First-principles data

InSc5N6 (100) (C2/m), 9.6 Å thick film; TPSS; electron affinity (EA) 2.68 eV
carbon (R-3m), isolated sheet, thickness of 2 layers; r2SCAN+rVV10; electron work function 4.34 eV [measured: C (graphene, P63/mmc): work function = 4.34 eV (monolayer, film)]